First-principles data

| compound | space group | case | functional | remark | result | experiment |
|---|---|---|---|---|---|---|
| IrNi2Cu2 | I4/mmm | - | PBEsol | - | ρ 12.46 g/cc; average nearest-neighbor distance 2.474 angstrom; unit-cell edge length a 2.577 angstrom; c 17.53 angstrom; avg. NN distance at the Ir site (12 neighbors) 2.612 angstrom | - |
| Tl2Ga2SeTe3 | Fmm2 | - | optB86b-vdW | - | calculated smallest valence-to-conduction band gap at the same k-point 0.310 eV | - |
| Ag5SbS4 | Cmc21 | - | PBEsol | doubtful | hole eff. mass (directional harmonic avg.) 1.653 m₀ | - |
| Ti2NbMoS8 | C2/m | - | GFN1-xTB (tight binding) | - | atomic volume 17.5 Å³ per atom | - |
| Li2IrIn | F-43m | external pressure of 5 GPa | PBE | - | atomic volume 15.1 Å³ per atom | Li2IrIn (Fm-3m) at ambient pressure: volume 17.01 Å³/atom (diffraction) |
| Sr2ZrRuO6 | P4/mmm | -1.5% uniaxial strain along [001] | SevenNet-l3i5 (machine-learned potential) | - | atomic volume 13.5 Å³ per atom | - |
| SnGe2SiO8 | Pmmm | - | PBE | - | static εr 16.9 | - |
| ZrCoH3 | Cmcm | - | MACE-MPA-0 (machine-learned potential) | - | atomic volume 7.8 Å³ per atom | - |
| HfZrTaN3 | P3m1 | - | PBEsol | - | ΔEf -1.69 eV atom⁻¹ | - |
| LiAg2Ge | Fm-3m | - | r²SCAN | - | atomic volume 16.2 Å³ per atom | volume 15.82 Å³/atom (diffraction) |
| K2S2O4ClF | Pm | -3% uniaxial strain along [100], other dimensions held | r²SCAN | doubtful | conduction-band effective mass 0.41 m₀ | - |
| L10 PtHg | - | - | PBE | - | Debye temperature from elastic constants 174.3 K | PtHg (tetragonal, P4/mmm): Debye temperature 206 K (from recoil-free fraction, in two-phase PtHg/Hg2Pt sample, 199Hg Mössbauer spectroscopy) |
| Na3LiI4 | P-43m | - | PBEsol | - | static εr 4.5 | - |
| Cd2Cr2O5 | Ima2 | - | PBE+U | - | magnetization M 0.67 Bohr magnetons per atom | - |
| Sn2SSe | - | ultrathin sheet | PBEsol | - | E_vac − E_CBM 3.37 eV | - |
| VNbO4 | Cmmm | - | LDA | - | electronic DOS in a window of about ±0.2 eV centered on the Fermi energy 0.638 states/eV per atom; spin polarization near EF 81.51 %; maximum atom-resolved spin moment 1.486 μ_B | - |
| Zn2STe | P3m1 | - | PBE | - | atomic volume 24.6 Å³ per atom | - |
| Mn5O8 | C2/m | -3.6% uniaxial strain along [010] | PBEsol | doubtful: this method may have relaxed the cell to another structure than the given one | total energy per atom referenced to zero strain 11.34 meV per atom; σ (uniaxial, tension positive) -9.805 GPa | - |
| WMo2Si6 | C222 | -4.5% [010] uniaxial strain | PET-OMAD-S (machine-learned potential) | - | lowest zone-centre optic mode frequency (negative when imaginary) 166.2 1/cm | - |
| antifluorite Na2Se | Fm-3m | -1% uniaxial strain along [001] | GW (G0W0 from PBE) | - | calculated smallest valence-to-conduction band gap at the same k-point 3.459 eV | - |
| KCu4Se3 | P4/mmm | - | optB86b-vdW | - | electronic DOS in a window of about ±0.2 eV centered on the Fermi energy 0.413 states/eV per atom | - |
| Ru3Co6Ni5 | P3m1 | - | SevenNet-0 (machine-learned potential) | - | atomic volume 11.7 Å³ per atom | - |
| MgCdS2 | R-3m | -0.8% [11-20] uniaxial strain | PBE | without LO-TO splitting | maximum zone-center phonon frequency (no LO-TO splitting) 274 1/cm | - |
| Fe7Co | Im-3m | +1.2% isotropic strain within the (001) plane | PBEsol | - | ρ 8.437 g/cc; average nearest-neighbor distance 2.432 angstrom; smallest first-neighbour distance of cobalt 2.432 angstrom; maximum first-shell bond length around cobalt 2.432 angstrom; ε⊥ (normal to the (001) plane) -1.121 % | - |